Compound; Symmetry; Method; Result; experimental value
monoclinic Na2In2GeSe6; Cc; LAK; volume 30.0 Å³ per atom; volume = 28.33 Å³/atom (293 K, diffraction)
Ti2InC MAX phase; -; LAK; "lattice constant a 3.159 Å; lattice constant c 14.327 Å"; a = 3.13, c = 14.06 Å (MAX phase)